* Mo₄W₄V₃NbTa₄ (space group Amm2): PET-MAD-S 1.6 (machine-learned potential) formation energy per atom -0.1 eV per atom
* Pt₄CaSi₂ (space group P4₂/mnm), neutral Pt(Si) center, 28-atom cell, from the pure elements: HSE (remark: doubtful: it includes the strain energy of another functional's geometry) formation energy 1.9 eV
* In2AlP2As (space group Cm), neutral In-on-Al antisite, 36-atom cell: r2SCAN50+SOC calculated largest energy gap near the Fermi level 3.815 eV, calculated energy gap between occupied and unoccupied states 3.815 eV
* Ag₃Sb (space group P6₃/mmc): MACE-MPA-0 (machine-learned potential) formation energy per atom 0.0 eV per atom; vs lab value: Ag3Sb (Pmm2): formation enthalpy 0.841 kJ/mol (298.15 K, solid-state galvanic cell)
* Sc₅CN₄(001) surface (space group I4/m), 9.0 Å film: TM electron work function 4.1 eV
* Al₃Pt₄Sc(112̄0) surface (space group R3̄m), 10.7 Å film: MACE-MPA-0 (machine-learned potential) surface energy per unit area 1.2 J/m^2
* CuCo₂Ru (space group R3m): SevenNet-l3i5 (machine-learned potential) Hill shear modulus 57.78 GPa, Young's modulus E in the Hill approximation 157.7 GPa, elastic tensor component C11 313.9 GPa, elastic tensor component C12 171.9 GPa, elastic tensor component C13 116.7 GPa, elastic tensor component C33 315.7 GPa
* Zr3FeCu (space group C2/m), (100) surface, 7.8 Å film: HSE electron work function 2.8 eV